Computed values

V₂Cd₂BaO₈ (P3̄) / r²SCAN+U / bulk elastic modulus: 63 GPa
KLaSi(CN2)4 (P21212) / r²SCAN+rVV10 / theoretical density: 2.49 g/cm³ / energy above the convex hull of competing phases: 42 meV atom⁻¹ / cohesive energy (E_coh): 5.91 eV per atom
BeHg₃Se₄ (I4̄2m) / r2SCAN meta-GGA / cell volume per atom: 25.8 Å³ per atom
Co₂B (I4/mcm) / r²SCAN+rVV10 / largest local moment: 1.42 μ_B / magnetic polarization J: 1.21 T / spin polarization ratio at the Fermi energy (absolute value): 47 % / lowest energy among non-FM spin configurations, referenced to FM: 46 meV per magnetic atom [measured: ordered moment = 0.81 μB (single crystal, for Co, magnetometry), saturation moment per atom = 0.5222 μB (single crystal, easy-axis spontaneous magnetization from Arrott-Belov plots)]